First-principles data

With DFT-LDA, we obtain for Cu2ZnSnSe3Te in Cm, monoclinic (biaxially strained by -1.2% in the (001) plane) a density of states N(E) averaged over approximately EF ± 0.2 eV of 0.102 states/eV per atom. Calculations on Ba2LuAsO6 in Fm-3m, cubic with DFT-LDA yield a directionally averaged hole effective mass (harmonic mean) of 1.625 m₀. Calculations on BaAuZn2 in R-3m, rhombohedral with DFT (r2SCAN) yield a density of states N(E) averaged over approximately EF ± 0.2 eV of 0.639 states/eV per atom, an average electron speed at the Fermi level of 5.354 10⁵ m/s, a ħω_p (directional average) of 5.084 eV, a basal-plane Drude plasma energy ħω_p of 5.896 eV, a Drude ħω_p (c-axis component) of 2.829 eV and a directionally averaged resistivity–mean free path product of 13.36 10⁻¹⁶ Ω m². With DFT (PBEsol), we obtain for TaRu5Al4 in P4/mmm a formation energy from the elements of -0.63 eV/atom. With DFT (r2SCAN), we obtain for zinc-blende GaN in F-43m (+1.5% uniaxial strain along [111]) an a of 4.521 Å, a density ρ of 6.018 g/cm³, an average nearest-neighbor distance of 1.955 Å, a shortest Ga–neighbor distance in the first coordination shell of 1.955 Å, a longest Ga–neighbour distance in the first coordination sphere of 1.968 Å and an average transverse strain of -0.249 %. In the lab, unstrained GaN (zincblende, F-43m) shows a = 4.53 Å and a density of 6.095 g/cm³. With r²SCAN-L, we obtain for Ag3Au2Sn in C2 a volume per atom of 18.8 Å³/atom. With DFT (PBEsol), we obtain for Bi2SiO5 in Cmc2_1, orthorhombic (-3% strain applied along the [100] axis) a strain energy of 3.736 meV/atom and a uniaxial normal stress (compression negative) of -2.814 GPa. With PET-OMat-S (machine-learned potential), we obtain for gamma-FeSi2 (biaxially strained by +1.2% in the (001) plane) (remark: without LO-TO splitting) a top zone-centre optical mode of 312 cm^-1. Calculations on PbSi4C in Imm2, orthorhombic (-1.2% strain applied along the [010] axis) with optB88-vdW yield a density of states N(E) averaged over approximately EF ± 0.2 eV of 0.273 states/eV per atom, a strain energy of 1.154 meV/atom and a uniaxial normal stress (compression negative) of -1.546 GPa. With r²SCAN-L, we obtain for TiV2RuN4 in P-3m1, trigonal a volume per atom of 9.2 Å³/atom. With hybrid DFT (HSE06), we obtain for Ta2HfW3 in Cmmm, orthorhombic (constrained to the Ta2NbW3 lattice) a density of states N(E) averaged over approximately EF ± 0.2 eV of 0.765 states/eV per atom. Calculations on SrMg2Sn2 in I4/mmm, tetragonal with MACE-MPA-0 (machine-learned potential) (remark: without LO-TO splitting) yield a top zone-centre optical mode of 222 cm^-1. With DFT (PBEsol), we obtain for RuCu in P4mm, tetragonal a density of states N(E) averaged over approximately EF ± 0.2 eV of 0.937 states/eV per atom, an arithmetic mean of the Voigt and Reuss shear moduli of 94.75 GPa, a modulus of elasticity (Hill average) of 249.9 GPa, a single-crystal elastic constant C11 of 368.9 GPa, a single-crystal elastic constant C12 of 146.2 GPa and a single-crystal elastic constant C13 of 201.3 GPa. Calculations on Rb2TeS2 in Cmc2_1, orthorhombic (biaxially strained by +3% in the (001) plane) with hybrid DFT (HSE06) yield a computed electronic band gap of 1.95 eV. With DFT (PBEsol), we obtain for SrSe4 in C2/c a formation energy from the elements of -0.72 eV/atom. Calculations on Cu2MgI4 in I-42m with MACE-MPA-0 (machine-learned potential) yield a single-crystal elastic constant C44 of 9.90 GPa, a highest Γ-point phonon frequency of the simulation cell of 229.3 cm^-1, a Poisson's ratio (Hill) of 0.285, a polycrystalline longitudinal elastic wave velocity vl of 2.403 km/s, a vt (polycrystal) of 1.317 km/s and a Debye temperature ΘD from the average sound velocity of 134.7 K. With DFT (PBEsol), we obtain for Al6As5Sb in P-4m2, tetragonal (remark: doubtful) a directionally averaged hole effective mass (harmonic mean) of 0.252 m₀. With LAK, we obtain for ScRhCuMg in F-43m, cubic a volume per atom of 16.5 Å³/atom. Calculations on MgZrRu4 in F-43m (+3% biaxial strain in the (001) plane, other dimensions held) with hybrid DFT (HSE06) (remark: without LO-TO splitting) yield a top zone-centre optical mode of 267 cm^-1. Calculations on SrInClBr2 in P2_1/m, monoclinic (+2.4% (001) biaxial strain, out-of-plane dimension fixed) with DFT (PBEsol) (remark: without LO-TO splitting) yield a top zone-centre optical mode of 175 cm^-1. With HISS+SOC, we obtain for BaZrV2O8 in P-3m1 (remark: without LO-TO splitting) a top zone-centre optical mode of 1034 cm^-1. Calculations on NbNi3 in Pmmn with DFT (r2SCAN) yield an a of 4.215 Å, a b-axis length of 5.065 Å, a unit cell dimension c of 4.511 Å, a density ρ of 9.276 g/cm³, an average nearest-neighbor distance of 2.503 Å and a shortest Ni–neighbor distance in the first coordination shell of 2.492 Å. Experiment gives it a = 4.26, b = 5.116, c = 4.565 Å (diffraction, on the paper's own axes). With DFT-LDA, we obtain for Pb3Si5 in I-42m, tetragonal a bulk modulus of 58 GPa. Calculations on TaNbN2 in Pmm2, orthorhombic with TM yield a density of states N(E) averaged over approximately EF ± 0.2 eV of 0.047 states/eV per atom. With DFT (PBEsol), we obtain for Ti6In2O in Fm-3m, cubic a formation energy from the elements of -0.81 eV/atom. With DFT (PBEsol), we obtain for SiO2 in P6_322, hexagonal ([11-20]–[1-100] shear strain: +3.38%) a strain energy of 1.621 meV/atom and a shearing stress (τ) of 1.174 GPa. Calculations on BaSrAsSbO6 in Cm with DFT (r2SCAN) (remark: doubtful) yield an effective mass of electrons of 0.41 m₀. With DFT (r2SCAN), we obtain for TiTaSb in I4/mmm, tetragonal ([001]–[110] shear strain: +3.6%) (remark: without LO-TO splitting) a top zone-centre optical mode of 246 cm^-1. Calculations on Rb2K2Sr3CaSb4 in Fmm2, orthorhombic with DFT (PBEsol) (remark: doubtful) yield a relative permittivity εr (electronic contribution, averaged over directions) of 6.255 and a static refractive index n(0) averaged over directions of 2.501. Calculations on In4N2PBi in P3m1, trigonal with hybrid DFT (HSE06) yield a min. optical phonon freq. at Γ (imag. as negative) of 13.52 cm^-1. With Stillinger-Weber (force field), we obtain for Cd4HgSeTe4 in I-4m2, tetragonal a volume per atom of 32.6 Å³/atom. Calculations on Ta3W2 in R-3m, rhombohedral with DFT-LDA yield a computed electronic band gap of 0.00 eV.